tetragonal dititanium nitride (P4/nmm, no. 129) (spin-orbit: if heavy) was studied in r2SCAN with the coupling to phonons, where its linear specific heat coefficient γ_el (r2SCAN, incl. any SOC correction) equals 4.38 mJ/(mol K²). Within r2SCAN+rVV10, rhombohedral WHo6O12 (R-3, no. 148) is found to have a crystal density of 9.08 g/cc and an energy relative to competing phases of -18 meV atom⁻¹. Within r2SCAN meta-GGA, rhombohedral Al6Ca10Ge9 (R-3m, no. 166) is found to have an incompressibility of 53 GPa. Within r2SCAN meta-GGA, the (110) surface of Na2Pd2Sb (C2/c) is found to have a specific surface energy of 0.56 J m-2. tetragonal BaLi2GeTe4 (I-42m, no. 121) was studied in r2SCAN meta-GGA, where its crystal density equals 4.69 g/cc, its energy relative to competing phases equals -9 meV atom⁻¹ and its cohesive energy E_c equals 3.30 eV atom⁻¹. orthorhombic LiVO(PO4)·2H2O (Cmce, no. 64) was studied in r2SCAN+DMFT at 600 K with no U on the anions, where its photon energy at which an insulator's DMFT absorption coefficient reaches 5 μm⁻¹ equals 5.1 eV, its solar absorptance α_s of the 200 nm insulating film (DMFT) equals 4 %, its DMFT absorption coefficient at 633 nm equals 0.4 per μm, its DMFT reflectance at 633 nm equals 8 % and its E_g (paramagnetic, DMFT optics) equals 1.2 eV. Within r2SCAN meta-GGA, CrFe14Si (Cmmm) is found to have an incompressibility of 162 GPa. monoclinic Cd2MgTe3 (Cc, no. 9) (gap: G0W0, wavelength: 248, thickness: 500) was studied in G₀W₀@r2SCAN, where its one-shot GW gap E_g to which the spectrum is adjusted equals 2.45 eV. orthorhombic Li2GeSe3 (Cmc21, no. 36) was studied in r2SCAN meta-GGA, where its cell volume per atom equals 23.9 Å^3/atom. rhombohedral Ta3Te2 (R32, no. 155) was studied in r2SCAN meta-GGA, where its enthalpy of formation equals 0.60 eV atom⁻¹. monoclinic GaPd2Se (P21/m, no. 11) (no spin) was studied in r2SCAN meta-GGA, where its enthalpy of formation equals -0.42 eV atom⁻¹. Within r2SCAN meta-GGA, rhombohedral Zn17Ca2 (R-3m, no. 166) is found to have a cell volume per atom of 15.8 Å^3/atom. A (10-12) slab of 4H hexagonal silver was studied in r2SCAN meta-GGA, where its work function φ equals 4.25 eV. Experimentally, Ag (Fm-3m) has a work function of 4.7 eV (photoelectric). Within r2SCAN meta-GGA, a (10-10) slab of hexagonal GaZr5Sb3 (P63/mcm, no. 193) is found to have a work function φ of 4.14 eV. monoclinic Zr8O2N3 (C2/m, no. 12) was studied in r2SCAN meta-GGA, where its shear modulus μ equals 109 GPa and its Young's modulus (Y) equals 273 GPa. Within DFT-LDA, tetragonal PdHfMg (P4/nmm, no. 129) (compare: mixture) is found to have a DFT-LDA atomic volume of 17.47 Å^3/atom and an E_f (LDA) of -0.551 eV atom⁻¹. Within r2SCAN+rVV10 with the gap of HSE06, with independent particles, tetragonal ordered Cd0.75Zn0.25Te (I-42m, no. 121) is found to have a largest principal refractive index in the long-wavelength limit of 2.70 and an effective single-oscillator energy of 4.4 eV. orthorhombic Bi3Ca5O (Fmmm, no. 69) was studied in HSE06 hybrid DFT, where its computed bandgap equals 0.00 eV. cubic Sc4Ge3 (I-43d, no. 220) was studied in HSE06 hybrid DFT, where its computed bandgap equals 0.00 eV. Within r2SCAN+rVV10, orthorhombic Bi3GeS6 (Cmc21, no. 36) is found to have an incompressibility of 53 GPa. Within B3LYP, rhombohedral sodium tantalate (R-3c, no. 167) is found to have a cell volume per atom of 12.1 Å^3/atom. In experiments on NaTaO3 (Pnma), the volume is 11.74 Å³/atom (diffraction). Within r2SCAN meta-GGA, Nb3Mo3AlSn (R3) is found to have a min. plasma freq. over all directions of 1.76 eV, a max. eigenvalue of the ω_p tensor of 2.00 eV, an ω_p,a of 1.76 eV, a plasma frequency for light polarized along b of 1.76 eV, a plasma frequency ω_p along c of 2.00 eV and a root mean square Fermi velocity of 2.13 10⁵ m/s. Within HSE06 hybrid DFT, monoclinic HfCs2Cl4F2 (C2/m, no. 12) is found to have a computed bandgap of 5.71 eV. scheelite-type terbium chromate(V) was studied in r2SCAN+U, where its enthalpy of formation equals -2.80 eV atom⁻¹.